Calculated properties

When CuSc16Ge7Se32 in P-43m is calculated with HSEsol, the calculated VBM–CBM gap is 0.0 eV.
When wolframite-type magnesium tungstate in #13 is calculated with r2SCAN0, the calculated VBM–CBM gap is 6.1 eV. Measurements on it find a band gap of 4.06 eV (wolframite, monoclinic).